[r²SCAN] MgAg2TiSe4 in I-4, No. 82, +2.25% shear strain between [110] and [001] (remark: without LO-TO splitting): maximum zone-center phonon frequency (no LO-TO splitting) = 322 cm-1
[r²SCAN] Li2ScGaSe4 in I-4, No. 82: static dielectric constant κ = 8.0
[HSE] KSbTe2 in R-3m: CBM effective mass = 0.16 m0
[GGA-PBEsol] GaAsO3 in R3m: CBM effective mass = 0.36 m0
[N12] Co3Ni in Pm-3m, No. 221: magnetic moment = 1.34 μ_B/atom
[HISS+SOC] IrB4 in R-3m, No. 166, on the lattice of NiB4: computed VBM–CBM gap = 0.00 eV
[HSE] orthorhombic LaTaO4, -1.5% biaxial strain in the (100) plane: length of lattice vector a = 3.970 angstrom, cell length b = 14.58 angstrom, c lattice constant = 5.551 angstrom, density ρ = 7.938 g/cm³, ⟨dNN⟩ = 2.010 angstrom, shortest La–X distance (X in the first shell) = 2.361 angstrom [experiment: LaTaO4 (Cmc21): a = 3.935, b = 14.757, c = 5.633 Å (diffraction, on the paper's own axes)]
[AM05] LiNbO2 in P63/mmc, -3% uniaxial strain along [11-20]: ⟨ε∞⟩ = 8.442, direction-averaged n(0) = 2.905
[HSE] CdHgZn6Te8 in P3m1: computed VBM–CBM gap = 1.30 eV
[r²SCAN] C15 TaV2, +1.6% biaxial strain in the (111) plane (remark: without LO-TO splitting): maximum zone-center phonon frequency (no LO-TO splitting) = 354 cm-1
[DFT-LDA] ZrMoS2SeTe in P1, No. 1: DOS near EF (about ±0.4 eV) = 0.616 states/eV per atom
[GGA-PBEsol] CoNiCuSn2 in P3m1, No. 156: incompressibility = 141 GPa
[r2SCAN-L] perovskite Ti3AlC, +2.25% uniaxial strain along [110]: volume per atom = 14.6 Å³/atom
[B1WC] ZrMo2O8 in Pmn21, -0.8% biaxial strain in the (001) plane: computed VBM–CBM gap = 4.55 eV
[GGA-PBEsol] AuIrSe2 in R-3m, No. 166: lowest optical phonon frequency at Γ (imaginary shown as negative) = 64.76 cm-1
[r²SCAN] Ca3WO6 in C2/m, -1.5% uniaxial strain along [100]: computed direct gap Eg,dir = 3.597 eV
[PET-OMat-S (machine-learned potential)] B6Ge in R-3m, No. 166: incompressibility = 151 GPa
[MN12-SX] AgBiOSe in P4/nmm, -1.5% biaxial strain in the (110) plane: computed VBM–CBM gap = 1.16 eV [experiment: unstrained AgBiOSe (P4/nmm): band gap = 0.96 eV (powder, optical characterization)]
[HSE] HfTaAl2 in Cmmm, No. 65: lowest optical phonon frequency at Γ (imaginary shown as negative) = 72.81 cm-1
[DFT-LDA] VRuRhPt in Pmmm, No. 47: computed VBM–CBM gap = 0.00 eV
[SevenNet-l3i5+D3(BJ) (machine-learned potential)] CdZn2Te3 in Cc, +0.75% biaxial strain in the (001) plane: volume per atom = 30.6 Å³/atom
[r²SCAN] MgZn3S3Te in P3m1: density ρ = 4.094 g/cm³, ⟨dNN⟩ = 2.401 angstrom, length of lattice vector a = 3.965 angstrom, c lattice constant = 13.23 angstrom, avg. NN distance at the Mg site (4 neighbors) = 2.603 angstrom
[r²SCAN] Sc2Pt4Cu2B in I4/mmm, No. 139: DOS near EF (about ±0.2 eV) = 0.499 states/eV per atom
[r²SCAN] ordered Mg0.875Hg0.125O in Cmmm, No. 65: formation enthalpy = -2.59 eV per atom
[HSE] BaPt2Au4 in I4/mmm: incompressibility = 119 GPa
[HSE06+D3(BJ)] Bi4Te4SeS in P2/m, No. 10: volume per atom = 30.1 Å³/atom
[HSE] Cu2SnS3 in Imm2, No. 44, -1% biaxial strain in the (001) plane: volume per atom = 20.2 Å³/atom [experiment: unstrained Cu2SnS3 (Cc): volume = 20.11 Å³/atom (diffraction)]
[r2SCAN+SOC] TaAl in P213, on the lattice of TaSn: DOS near EF (about ±0.2 eV) = 0.828 states/eV per atom
[LAK] MgTaPd6 in P4/mmm: DOS near EF (about ±0.2 eV) = 0.366 states/eV per atom
[RPA@r2SCAN] Ta2Pd in Fmmm: formation enthalpy = -0.24 eV per atom
[GGA-PBEsol] Cd2B in P-3m1, No. 164: density ρ = 8.260 g/cm³, ⟨dNN⟩ = 2.491 angstrom, length of lattice vector a = 3.139 angstrom, mean distance between the Cd site and its first-shell neighbors = 2.936 angstrom
[LDA (VWN)] ZrCoSi in P4/nmm, No. 129: DOS near EF (about ±0.4 eV) = 0.772 states/eV per atom